Rb2Ti3O7 [C2/m] by r2SCAN meta-GGA -> calculated density 3.75 g/cc, E_coh 5.92 eV per atom
Cu₃Ga₁₀Tl₂ [I4/mmm, tetragonal] by GGA-PBEsol -> formation enthalpy 0.0 eV per atom
BrCdHO [P3m1, trigonal] by DD-r2SCANH with spin-orbit coupling -> offset of the lowest direct gap above the band gap computed with DD-r²SCANH 0.08 eV
2H β-GaSe by r2SCAN+rVV10 -> calculated density 5.04 g/cc, energy above the lowest-energy combination of other phases -90 meV/atom, E_coh 3.54 eV per atom; vs experimental value: density 5.03 g/cm³ (hexagonal)
orthorhombic CuO₂Sr by rev-vdW-DF2 -> theoretical VBM–CBM gap 0.0 eV; vs experimental value: optical gap 1.42 eV (roughly, for light polarised along the Cu–O chains, at 300 K, by optical absorption and photoreflectance, on a single crystal)
O₃PoRb₂ [P2₁/c, monoclinic] by r2SCAN meta-GGA -> formation enthalpy -1.5 eV per atom
O₈Ti₃Zn₂ [R-3m, rhombohedral] by r2SCAN meta-GGA -> calculated density 4.61 g/cc, energy above the lowest-energy combination of other phases 92 meV/atom, E_coh 5.79 eV per atom; vs experimental value: ZnTi1.5O4 (alloy, spinel, Fd-3m): density 4.52 g/cm³ (X-ray density)
Ca₂CdPd₃ [R-3m, rhombohedral] by r2SCAN meta-GGA -> calculated density 7.07 g/cc, energy above the lowest-energy combination of other phases 0 meV/atom, E_coh 3.59 eV per atom, total density of states (TDOS) at E_F 0.32 per eV per atom
Sr(OH)Cl [P63mc] by HSE06 hybrid DFT -> theoretical VBM–CBM gap 6.6 eV
CoNiBeSi [F-43m] by r2SCAN meta-GGA -> α_V/3 at room temperature (r2SCAN, full QHA) 9.8 ×10⁻⁶ K⁻¹, percentage of the positive CTE contribution offset by negative-Grüneisen modes at room temperature (r2SCAN) 0.0 %
NiSeSi [Pca2₁, orthorhombic] by GGA-PBEsol -> mean atomic volume 15 Å³ per atom
PdSeTe [P-3m1, trigonal] by linear response in PBEsol -> EPC constant λ 0.50
P₂Pb₂S₆ [P2₁/c, monoclinic] by r2SCAN+rVV10 -> magnetization M 0.0 μB/atom
Ag₃ClO₄Se [P-43m, cubic] by r2SCAN meta-GGA -> static ε_r 12
KN₃ [C2/m, monoclinic], start: r²SCAN by GW (G₀W₀@r2SCAN) -> theoretical VBM–CBM gap 7.7 eV
MoO3·H2O [P-1] by HSE06 hybrid DFT -> theoretical VBM–CBM gap 4.7 eV
CsInTe₂ [C2/c, monoclinic] by r2SCAN+rVV10 -> formation enthalpy -0.9 eV per atom
rock-salt CaSe by HSE06 hybrid DFT -> magnetization M 0.0 μB/atom
chalcopyrite AgAlS₂ by r2SCAN meta-GGA -> high-frequency dielectric constant ε_∞ (r2SCAN) 5.33
In₂N₄SnZn [Pc, monoclinic] by r2SCAN meta-GGA -> magnetization M 0.0 μB/atom
AlSiTe [R-3m, rhombohedral] by HSE06 hybrid DFT -> theoretical VBM–CBM gap 1.5 eV
B₂O₇Si₂ [P1, triclinic] by r2SCAN meta-GGA -> high-frequency dielectric constant ε_∞ 2.32
PbSe₂Ta [P-6m2, hexagonal] by r2SCAN meta-GGA -> formation enthalpy -0.8 eV per atom
Mg2Ti4C3O3 [P-3m1] by r2SCAN meta-GGA -> smallest principal value of the phonon-limited resistivity tensor at room temperature 19.99 μΩ cm, ρ_max/ρ_min over crystal directions 923.76, r2SCAN electron-phonon resistivity at 77 K in the Ziman approximation 1.52 μΩ cm, temperature coefficient of resistivity (TCR) due to electron-phonon scattering at room temperature, calculated with r2SCAN 0.49 % per K, Drude momentum relaxation time at room temperature calculated with r²SCAN 17.9 fs, ħω_p (r²SCAN) 3.02 eV
In₂Y [Cmmm, orthorhombic] by r2SCAN meta-GGA -> calculated density 6.95 g/cc, energy above the lowest-energy combination of other phases 17 meV/atom, E_coh 3.55 eV per atom, total density of states (TDOS) at E_F 0.44 per eV per atom
GeMg₂Ru [P6₃/mmc, hexagonal] by r2SCAN, from the optical spectrum -> intraband plasma energy ħω_p 5.05 eV
CuPd₂Zn [Fm-3m, cubic] by r2SCAN meta-GGA -> calculated density 10.51 g/cc, energy above the lowest-energy combination of other phases -17 meV/atom, E_coh 3.81 eV per atom, total density of states (TDOS) at E_F 0.16 per eV per atom
BaNb₂Se₆W [P-6, hexagonal], gap: own, wavelength: 589, thickness: 500 by r2SCAN with independent particles and r2SCAN's gap -> IPA optical dielectric constant 10.93
ZnAsP [Pna21] by r2SCANh -> formation enthalpy -0.3 eV per atom
KPb₃SbTe₅ [C2/m, monoclinic] by r2SCAN+rVV10 -> min. optical phonon freq. 27 cm⁻¹, top of the phonon spectrum at Γ with the LO–TO correction applied 158 cm⁻¹
Na₃O₄V [P-43m, cubic] by r2SCAN meta-GGA -> high-frequency dielectric constant ε_∞ 2.57, lowest optical phonon frequency at Γ 131 cm⁻¹, top of the phonon spectrum at Γ with the LO–TO correction applied 884 cm⁻¹
cubic antiperovskite Mg₃NSb by HSE06 hybrid DFT -> theoretical VBM–CBM gap 1.4 eV; vs experimental value: Mg3NSb (Pm-3m): smallest direct gap 1.3 eV (film, 295 K, optical absorption onset)